When palladium ditelluride (P-3m1) (no spin) is calculated with r2SCAN+rVV10, the ΔEf is -0.35 eV atom⁻¹. In experiments on PdTe2 (P-3m1), the formation enthalpy is -75.75 kJ/mol (298.15 K, solution calorimetry).
We ran r2SCAN on tantalum dioxyfluoride (P3121) and found that its ΔEf is -3.28 eV atom⁻¹.
When 2H-MoTe2 (P63/mmc) is calculated with r2SCAN+D4, the ΔEf is -0.31 eV atom⁻¹. When MoTe2 (P21/m) is measured, the formation enthalpy is -84 kJ/mol (powder, 298.15 K, quoted from O'Hare and Hope).
When orthorhombic LaYO3 (Pnma) is calculated with PBEsol, the ΔEf is -3.54 eV atom⁻¹.
We ran PBEsol on Cs2MgSnSe2S2 (P21212) and found that its ΔEf is -1.01 eV atom⁻¹.
We ran r2SCAN+rVV10 on Bi1 O1 Pt1 (P4/nmm) and found that its ΔEf is -0.54 eV atom⁻¹.
We ran PBEsol on NdCoSi (P4/nmm) and found that its ΔEf is -0.73 eV atom⁻¹.
We ran r2SCAN on barium trititanate (C2/c) and found that its ΔEf is -3.36 eV atom⁻¹.